At the DFT-PBEsol level, an O atom occupying a N lattice site (ON) (site 1 of 2) in Hf₄CN₃ (R3̄m) (1 in 12) shows an electronic density of states near the Fermi level (within about 0.4 eV) of 0.253 states/eV per atom. According to PET-OMAD-S (machine-learned potential), a (101̄0)-oriented CsInI₂ surface (P3̄m1) (9.0 Å film) has a surface energy per unit area of 0.08 J/m^2. At the DFT-PBEsol level, a (110)-oriented film of InP (about 10 Å thick, with Sb for the outermost P) shows a mean nearest-neighbour (NN) spacing of 2.563 angstrom, a separation of the outermost nuclei along the surface normal of 9.540 angstrom and a first-neighbor distance from a substitutional site to the film's host atoms of 2.733 angstrom. According to DFT-PBE, scheelite-type AgTcO4 (I41/a) has a mean atomic volume of 14.6 A^3/atom. In experiments on it, the volume is 13.84 Å³/atom (100 K, diffraction). According to DFT-r2SCAN, the (100) surface of D022 VAl3 (I4/mmm) (5.7 Å film) (remark: doubtful: it includes the strain energy of another functional's geometry) has a surface energy per unit area of 2.02 J/m^2. At the DFT-PBEsol level, Ca₁₂N₄As₃P (Pm) shows an effective mass of electrons of 0.36 m0. At the SCAN level, Cd2Zn2SnGe3O12 (R3) (remark: doubtful: it includes the strain energy of another functional's geometry) shows a mixing energy relative to CdZnSn₂O₆ and CdZnGe₂O₆ in the R3 structure of 11.57 meV per atom. According to DFT (LDA), a Sb atom occupying a Si lattice site (SbSi) (site 1 of 5) in SnSi₅Ge₅C (Pm) (1 in 10) (remark: doubtful: it includes the strain energy of another functional's geometry) has a substitution energy of -0.25 eV. According to DFT-PBEsol, a C atom occupying a N lattice site (CN) (next to 6 Al) in ordered Al₀.₇₅Ga₀.₂₅N (Pm3̄m) (1 in 16) (remark: doubtful) has a total spin magnetic moment of the cell of 0.342 μ_B and a highest spin magnetic moment among all atomic sites of 0.062 μ_B. At the PET-MAD-S 1.6 (machine-learned potential) level, a (100)-oriented ordered Ta₀.₂₅Nb₀.₇₅S₂ surface (Cmmm) (8.5 Å film) shows a surface energy per unit area of 0.32 J/m^2. At the AM05 level, Cu substituting for Zn (site 2 of 3) in BeZn3O4 (Cm) (16.7% Cu) shows a total spin magnetic moment of the cell of 1 μ_B and a highest spin magnetic moment among all atomic sites of 0.528 μ_B. At the DFT-PBEsol level, a (0001)-oriented hcp Ni surface (16.1 Å film) shows a magnetization M of 0.68 μB per atom. According to DFT-PBEsol, a B atom occupying a C lattice site (BC) in TiHfCN (R3̄m) (25% B) has a lattice constant a of 3.134 angstrom, a unit cell dimension c of 30.77 angstrom, an avg. dopant–NN distance (6 neighbors) of 2.285 angstrom and a relative change in mean atomic volume of 1.396 %. At the DFT-r2SCAN level, Si substituting for B in BSb (F-43m) (1 in 16) shows a substitution energy of 1.40 eV. According to DFT-PBE, a neutral W vacancy (site 3 of 3) in TiW2 (Cmmm) (36-atom cell) has an electronic density of states near the Fermi level (within about 0.4 eV) of 0.977 states/eV per atom. According to DFT-r2SCAN, the (001) surface of Al2Si2O7 (C2/c) (13.2 Å film) has a mean nearest-neighbour (NN) spacing of 1.636 angstrom, a film thickness measured between the outermost atomic centers of 11.55 angstrom and a minimum nearest-neighbour distance of 1.587 angstrom.